1. In₆TeS₂Se₃ in Cm, neutral point defect V(In) (site 2 of 6), 36-atom cell, from the pure elements: PET-OMAD-S+D3(BJ) (machine-learned potential) formation energy 1.7 eV
2. lanthanum lead titanium oxide La₂PbTiO₆ in R3, point defect P(O) (site 1 of 2), 1 in 24: mTASK net spin moment of the cell 1 μB, largest spin moment on one atom 0.245 μB
3. magnesium scandium titanium sulfide MgScTiS₄ in Imma, point defect Co(Ti), 1 in 4: r2SCAN meta-GGA substitution energy 3.0 eV
4. mercury zinc cadmium sulfide HgZnCd₂S₄ in Amm2: Stillinger-Weber (force field) shear modulus (Hill average) 32.84 GPa, Young's modulus (Hill average) 84.50 GPa, highest zone-centre vibration of the computed cell 422.4 cm⁻¹, energy of mixing from HgZn3S4 and HgCd3S4 in the Amm2 structure 15.00 meV/atom, Poisson's ratio (Hill average) 0.286, longitudinal speed of sound in a polycrystal 4.490 km/s
5. Ag9In2Bi in P4/mmm: HSE06 hybrid DFT density of states within about 0.4 eV of the Fermi level 0.247 states/eV per atom
6. MgHfCuZn in F-43m: DFT-LDA density of states within about 0.4 eV of the Fermi level 0.367 states/eV per atom
7. Hf₆C₃N₂O (100) in C2/m, 13.7 Å film: HSE06 hybrid DFT (remark: doubtful: it includes the strain energy of another functional's geometry) surface energy 2.0 J/m²
8. barium yttrium silver selenide BaYAgSe₃ in Cmcm, (110) slab, 4.0 Å film: HSE12s calculated band gap 1.9 eV
9. barium palladium bismuth antimonide BaPdBiSb in P2₁/m, neutral point defect V(Ba), 32-atom cell: r2SCAN meta-GGA density of states within about 0.4 eV of the Fermi level 0.390 states/eV per atom
10. U-Ni-In compound UNi₂In in Fm-3m: PET-OMat-S (machine-learned potential) volume 17 Å³ per atom
11. Sc-Pt-Ag compound Sc₃Pt₂Ag₃ in P-62m, (10-10) slab, 18.8 Å film: HSE06 hybrid DFT (remark: doubtful: it includes the strain energy of another functional's geometry) surface energy 1.7 J/m²
12. Ga₆As₅Sb in Pm: DFT-LDA calculated gap between filled and empty levels 0.056 eV
13. Al₂CO in I-42d, point defect F(O), 1 in 8: HSE06 hybrid DFT (remark: doubtful: it includes the strain energy of another functional's geometry) substitution energy 2.8 eV
14. Ta-Ni-Zn compound Ta₂Ni₃Zn in P6₃/mmc: DFT (PBEsol) bulk modulus 224 GPa
15. MgSrP₂O₇ in C2: AM05 volume 12 Å³ per atom [experimental value: MgSrP2O7 (P21/c): volume 12.72 Å³/atom (293 K, diffraction)]
16. cubic HfCs₂Br₆ (111), 6.2 Å film: HSE12s ionization potential 7.2 eV
17. Co-In compound Co₂In₃ in P-3m1, (10-10) slab, 11.3 Å film: r2SCAN meta-GGA density of states within about 0.2 eV of the Fermi level 0.554 states/eV per atom, spin polarisation near the Fermi level -34.32 %, largest spin moment on one atom 1.761 μB
18. Na3Sn2F6Cl in R-3c: DD-r²SCANH calculated widest gap near the Fermi level 5.798 eV, calculated gap between filled and empty levels 5.798 eV [experimental value: band gap 3.88 eV (UV-vis-NIR diffuse reflectance)]
19. HfTiGe2Se8 in I-4: DFT (PBEsol) density of states within about 0.4 eV of the Fermi level 0.316 states/eV per atom, energy of mixing from HfGeSe4 and TiGeSe4 in the I41/a structure 3.677 meV/atom
20. Na2Ga2SSe3 in C2, neutral Na vacancy, 48-atom cell: PBEsol+D3 calculated widest gap near the Fermi level 2.115 eV, calculated gap between filled and empty levels 0.000 eV
21. GaInSeTe in P3m1, neutral point defect Ga(In) (site 3 of 3), 36-atom cell, from the pure elements: r²SCAN+D4 formation energy 0.1 eV
22. Sr-Mg compound Sr₄Mg₃ in I4/mmm, (110) slab, 8.6 Å film: r²SCAN+D3(BJ)-ATM+SOC (remark: doubtful: it includes the strain energy of another functional's geometry) surface energy 0.5 J/m²
23. Zr2Mo2C3 in P-1: HSE06 hybrid DFT density of states within about 0.4 eV of the Fermi level 0.362 states/eV per atom
24. Y-Pt compound Y₂Pt in Pnma, (001) slab, 17.4 Å film: v2-sregTM density of states within about 0.4 eV of the Fermi level 0.962 states/eV per atom